NbZrO4 (P-4m2), +1.2% biaxial strain in the (001) plane by PBE (remark: doubtful: the average over energy may be far from the value at the Fermi level itself, and can even change the other way) → density of states within about 0.2 eV of the Fermi level 0.645 states/eV per atom
ordered Hf0.75Zr0.25SeTe, 2D form, biaxially strained in plane by +1.5% by PBE → mean distance to the nearest neighbour 2.763 Å, height between the outermost atoms 3.308 Å, shortest distance from Se to its first shell of neighbours 2.682 Å, longest distance from Se to its first shell of neighbours 2.711 Å
cubic Ni3Pd (No. 225) by PBE → formation energy 0.13 eV/atom
monoclinic Ti2PtNiSi4 (No. 6) by PBE → density of states within about 0.2 eV of the Fermi level 0.428 states/eV per atom
monoclinic ordered MoSe0.75Te1.25 (No. 6), -3% isotropic strain within the (001) plane by HSE06@PBE → calculated band gap 1.12 eV
tetragonal BaTi2SnO6 (No. 123) by PBEsol → volume 12.2 Å³/atom
monoclinic ordered W0.5Mo0.5S2 (No. 6), +1% isotropic strain within the (001) plane by PBE+D3(BJ) → hole mass (harmonic mean over directions) 0.629 m_e, energy relative to the unstrained cell 2.903 meV/atom, mean in-plane stress, positive in tension 2.816 GPa
hexagonal InC6 (No. 191) by PBE → density of states within about 0.2 eV of the Fermi level 0.231 states/eV per atom
In4P2AsSb (Pm) by PBE (remark: doubtful) → elastic Debye temperature 236.9 K
monoclinic Nb3W3C2N4 (No. 8), +2.25% isotropic strain within the (001) plane by r²SCAN → density of states within about 0.4 eV of the Fermi level 0.160 states/eV per atom, mean in-plane stress, positive in tension 14.91 GPa
tetragonal PtPb2 (No. 140) by WC → density of states within about 0.2 eV of the Fermi level 0.542 states/eV per atom
V3Mn3Sn2 (P-6m2) by PET-OMat-S (machine-learned potential) → bulk modulus 105 GPa
monoclinic ordered LiInSe0.5S1.5 (No. 5) by PET-MAD-S 1.6 (machine-learned potential) → shear modulus (Hill average) 17.40 GPa, Young's modulus (Hill average) 45.42 GPa, Poisson's ratio (Hill average) 0.305, longitudinal speed of sound in a polycrystal 4.109 km/s, transverse speed of sound in a polycrystal 2.175 km/s, elastic Debye temperature 252.2 K
Pb2ZrSnO6 (P4/mmm) by SCAN (remark: doubtful: it includes the strain energy of another functional's geometry) → formation energy -2.16 eV/atom
monoclinic InSc2BN4 (No. 8), +1.5% (010) biaxial strain, out-of-plane dimension fixed by PBEsol → electron effective mass 0.17 m_e
orthorhombic MnFe3Co2Ni2 (No. 69) by r²SCAN → magnetic moment 2.24 μB/atom
3C-SiC (No. 216), +3% isotropic strain within the (110) plane by GFN1-xTB (tight binding) → energy relative to the unstrained cell 28.02 meV/atom, mean in-plane stress, positive in tension 12.72 GPa
W2MoS4Se2, 2D form, biaxially strained in plane by +1% by GFN1-xTB (tight binding) → calculated smallest direct gap 1.697 eV
tetragonal Y2BiO2 (No. 139), -0.75% isotropic strain within the (001) plane by PBEsol → volume 19.4 Å³/atom
cubic Cs (No. 229) by vdW-DF → volume 85.6 Å³/atom [experiment: volume = 111.66 Å³/atom (78 K, diffraction)]
In3GaN4 (Pm) by r²SCAN → calculated band gap 0.25 eV
hexagonal HfTaN2 (No. 187), +1.5% [0001] uniaxial strain, lateral dimensions fixed by PBEsol → density of states within about 0.2 eV of the Fermi level 0.307 states/eV per atom, mean Fermi velocity 5.003 10⁵ m/s, energy relative to the unstrained cell 4.357 meV/atom, uniaxial stress, positive in tension 8.841 GPa
trigonal PtNi3Cu2Al4 (No. 156) by PET-OMat-S (machine-learned potential) → formation energy -0.45 eV/atom
trigonal Co2PdSi6 (No. 164) by MACE-MPA-0 (machine-learned potential) → lowest optical phonon at the zone centre (negative if imaginary) 66.76 cm⁻¹
trigonal CoPt2Ni2Si4 (No. 156) by PBE → volume 14.4 Å³/atom
rock-salt AgCl (No. 225), +1% isotropic strain within the (001) plane by GFN1-xTB (tight binding) → volume 22.0 Å³/atom [experiment: unstrained AgCl (Fm-3m): volume = 21.33 Å³/atom (diffraction)]
MnSe (R-3m), +2% biaxial strain in the (0001) plane, other dimensions held by MACE-MPA-0 (machine-learned potential) → energy relative to the unstrained cell 6.683 meV/atom, mean in-plane stress, positive in tension 2.606 GPa
rhombohedral YSc2Ga2N5 (No. 160) by PBEsol → volume 11.1 Å³/atom
InGa3As3Bi (Amm2), at 4 GPa by PBEsol → volume 24.6 Å³/atom
hexagonal ordered Hf0.5Ti0.5N (No. 187), -1% isotropic strain within the (10-10) plane by PBEsol → volume 10.5 Å³/atom
Nb2V2CN3 (Imm2), +3% uniaxial strain along [001] by r²SCAN → volume 10.1 Å³/atom
tetragonal La2RuAlO6 (No. 123) by LDA (remark: doubtful: it includes the strain energy of another functional's geometry) → formation energy -3.06 eV/atom